Computed values

Q: What does r²SCAN+rVV10 give for Ga$_2$AlAs$_3$ (#156) ((0001) biaxial strain, ε = +3%)?
A: The volume per atom is 23.7 Å³ per atom.

Q: What does PBE give for ordered Sn$_{0.5}$Si$_{0.5}$C (#156) (ordered, space group P3m1, 12% unlike pairs)?
A: The volume per atom is 13.4 Å³ per atom.

Q: What does PET-OMAD-S (machine-learned potential) give for ordered RbMg$_{0.5}$Zn$_{0.5}$F$_3$ (#123) ((001) biaxial strain, ε = +0.75%)?
A: The volume per atom is 13.8 Å³ per atom.

Task: estimate the EAM (force field) result for Fe2CoPd5 (P4/mmm).
Answer: volume per atom 13.7 Å³ per atom

Q: What does RPBE give for Y$_2$CN (#166)?
A: The volume per atom is 15.9 Å³ per atom.

Task: estimate the PBE+U result for Mg$_7$Mn$_5$O$_{12}$ (#156).
Answer: volume per atom 10.4 Å³ per atom

Measurements on SiC (P63mc) at ambient pressure find a volume of 10.34 Å³/atom (diffraction).
Q: What does PBEsol give for 2H-SiC (under 5 GPa pressure)?
A: The volume per atom is 10.1 Å³ per atom.

Task: estimate the PBEsol result for ZrSe$_2$ (#225).
Answer: volume per atom 22.9 Å³ per atom

As measured, unstrained NiF2 (P42/mnm) has a volume of 11.12 Å³/atom (diffraction).
Task: estimate the MACE-MPA-0 (machine-learned potential) result for rutile NiF$_2$ ((001) biaxial strain, ε = +0.8%).
Answer: volume per atom 11.5 Å³ per atom

Task: estimate the PBEsol result for TiMoH (#8).
Answer: volume per atom 11.1 Å³ per atom

Q: What does PBEsol give for InBAsSb (#25)?
A: The volume per atom is 22.5 Å³ per atom.

Q: What does PBEsol give for TiW$_2$ (#69)?
A: The volume per atom is 15.7 Å³ per atom.